Simulation summary

## trigonal Be3Zn5S5Se3 (No. 156)
PET-OMat-S+D3(BJ) (machine-learned potential) results
bulk modulus: 76 GPa

## tetragonal TaPtAl (No. 107)
PET-OMat-S (machine-learned potential) results
bulk modulus: 191 GPa

## cubic VTlF3 (No. 221)
PBEsol+U results
bulk modulus: 81 GPa

## rhombohedral SrCuGe2 (No. 166)
MACE-MPA-0 (machine-learned potential) results
bulk modulus: 55 GPa

## IrCu3 (Pmmm)
PET-OMAD-S (machine-learned potential) results
bulk modulus: 192 GPa

## trigonal Ta2W3Ti4 (No. 164)
MACE-MPA-0 (machine-learned potential) results
bulk modulus: 149 GPa

## tetragonal SrMgAgSn2 (No. 119)
HSE03 results
bulk modulus: 47 GPa

## tetragonal Zn4S3Te (No. 121)
MACE-MPA-0+D3(BJ) (machine-learned potential) results
bulk modulus: 68 GPa

## orthorhombic CuAuMg6Zn4 (No. 44)
SevenNet-0 (machine-learned potential) results
bulk modulus: 52 GPa

## NaHgBiF6 (P3)
SevenNet-l3i5 (machine-learned potential) results
bulk modulus: 70 GPa

## GeB2ZrS3O3 (P1)
DFT (PBEsol) results
bulk modulus: 43 GPa

## MgAu2F8 (C2/m)
SevenNet-l3i5+D3(BJ) (machine-learned potential) results
remark: doubtful: the cell is unstable against strain in DFT
bulk modulus: 32 GPa

## VFe2Ga (Fm-3m)
PET-OMAD-S (machine-learned potential) results
bulk modulus: 230 GPa

## monoclinic SnPtS2Se2 (No. 8)
rev-vdW-DF2 results
bulk modulus: 37 GPa

## monoclinic CuBrCl (No. 11)
HSE06+D3(BJ) results
remark: doubtful
bulk modulus: 22 GPa

## orthorhombic Ti2GaAl3 (No. 65)
PET-OMat-S (machine-learned potential) results
bulk modulus: 103 GPa

## cubic Y6Al2O (No. 225)
DFT (PBEsol) results
bulk modulus: 68 GPa

## trigonal InGa5P3Bi3 (No. 156)
PET-OMat-S (machine-learned potential) results
bulk modulus: 44 GPa

## trigonal AuSbAs (No. 156)
rev-vdW-DF2 results
bulk modulus: 82 GPa

## rhombohedral MgGa4As4Se (No. 160)
PET-OMAD-S+D3(BJ) (machine-learned potential) results
bulk modulus: 65 GPa

## Sc2TeSe (P-6m2)
DFT-LDA results
bulk modulus: 86 GPa

## orthorhombic calcium orthosilicate (Ca2SiO4) (No. 70)
MACE-MPA-0 (machine-learned potential) results
bulk modulus: 96 GPa
observed: Ca2SiO4 (P21/c): bulk modulus = 103 GPa (powder)

## CdZnHg2SeTe3 (Cm)
Stillinger-Weber (force field) results
bulk modulus: 47 GPa

## tetragonal LaAuO (No. 129)
HSE06 hybrid DFT results
bulk modulus: 75 GPa

## rhombohedral Sc2Cu3In2 (No. 166)
DFT (PBEsol) results
bulk modulus: 85 GPa

## Pd2AgZn6 (P-62m)
DFT (PBEsol) results
bulk modulus: 124 GPa

## tetragonal Ag2CuSbTe4 (No. 121)
PET-OMAD-S (machine-learned potential) results
bulk modulus: 47 GPa

## trigonal SnGeHfO6 (No. 149)
MACE-MPA-0+D3(BJ) (machine-learned potential) results
bulk modulus: 185 GPa

## tetragonal Ta2AuZn (No. 123)
HSE06 hybrid DFT results
bulk modulus: 182 GPa

## monoclinic Lu2C3N6 (No. 12)
PET-OMAD-S (machine-learned potential) results
bulk modulus: 98 GPa

## tetragonal Li2BaHfO4 (No. 121)
MACE-MPA-0 (machine-learned potential) results
bulk modulus: 64 GPa

## tetragonal Sr2Ga3Al4Si (No. 115)
MACE-MPA-0 (machine-learned potential) results
bulk modulus: 49 GPa